Computed values

AuAlS2 (space group R-3m) by PBEsol -> elastic-constant Debye temperature TD 276.9 K
Pb3SnS4 (space group R-3m) by SevenNet-0 (machine-learned potential) (remark: without LO-TO splitting) -> highest Γ-point phonon frequency 232 cm-1
Zr2OS (space group P6_3/mmc) by MACE-MPA-0 (machine-learned potential) -> formation energy -1.90 eV atom⁻¹
AlSi5Mo2Ru4 (space group I4/mmm) by PET-OMAD-S (machine-learned potential) -> average volume per atom 12.8 Å³ per atom
ZrTiAg (space group P4/mmm) by EAM (force field) -> bulk modulus B 105 GPa
K2GaH5 (space group P4/mmm) by PBEsol -> elastic-constant Debye temperature TD 358.1 K
Hf2SnPtS8 (space group C2/m) by HSE06 -> calculated Eg^dir 1.524 eV
PtTe3 (space group P4/mmm) by PET-OMAD-S (machine-learned potential) (remark: without LO-TO splitting) -> highest Γ-point phonon frequency 203 cm-1
Ge2Si (space group P3m1), -0.75% biaxial strain in the (0001) plane by QSGW -> calculated Eg^dir 1.767 eV
FePd3 (space group I4/mmm) by HSE06 -> formation energy -0.35 eV atom⁻¹; vs expt.: FePd3 (Pm-3m): formation enthalpy -63.99 kJ/mol (high-temperature direct synthesis calorimetry)
Mg3NbIr4 (space group P4/mmm) by SevenNet-0 (machine-learned potential) -> modulus of rigidity (Hill average) 35.85 GPa, aggregate Young's modulus Y (VRH) 100.5 GPa, elastic modulus C11 247.0 GPa, elastic modulus C12 138.1 GPa, elastic modulus C13 154.4 GPa, elastic modulus C33 174.7 GPa
LaPdGa5 (space group P4/mmm) by PET-OMAD-S (machine-learned potential) -> bulk modulus B 79 GPa
Lu3ScC2Cl4 (space group Pm) by SevenNet-l3i5+D3(BJ) (machine-learned potential) -> formation energy -1.70 eV atom⁻¹
PdPtAgAl (space group I4/mmm), constrained to the PdPtAgGa lattice by PBEsol -> lowest q = 0 optical phonon frequency ν_opt (minus sign if imaginary) 86.29 cm-1
Cs3RbS2 (space group P-4m2), at 0.5 GPa by PET-OMat-S (machine-learned potential) -> average volume per atom 43.5 Å³ per atom
xenotime YPO4 by r²SCAN -> elastic modulus C44 78.26 GPa, ν (Hill average) 0.306, vL (polycrystal) 7.501 km/s, transverse wave speed cT in a polycrystalline solid 3.966 km/s, elastic-constant Debye temperature TD 577.6 K
RuRh3 (space group P-6m2) by HISS -> DOS near EF (about ±0.2 eV) 1.030 states/eV per atom, Fermi-surface average of vF 5.204 10⁵ m/s
GeS2 (space group I-42d), -1.2% biaxial strain in the (110) plane by HSE06 -> calculated Eg^dir 3.903 eV, E_strained − E_unstrained 1.013 meV atom⁻¹, direction-averaged in-plane stress σip (positive for tension) -0.552 GPa
Ca2NH (space group R-3m) by DD-RSH-CAM -> calculated Eg^dir 3.591 eV
Sn2Cd2ZnTe5 (space group R3m) by LDA -> calculated bandgap 0.55 eV
Ru3Ga (space group I4/mmm), constrained to the Mn3Ga lattice by r²SCAN -> DOS near EF (about ±0.2 eV) 1.343 states/eV per atom, Fermi-surface average of vF 3.103 10⁵ m/s
SrLaRu2Sn2 (space group P4mm) by LDA -> DOS near EF (about ±0.2 eV) 0.821 states/eV per atom
LiAlSe2 (space group R-3m) by PBEsol (remark: without LO-TO splitting) -> highest Γ-point phonon frequency 405 cm-1
Ti4PAsBiSb (space group P2/m) by r²SCAN+SOC -> DOS near EF (about ±0.2 eV) 0.648 states/eV per atom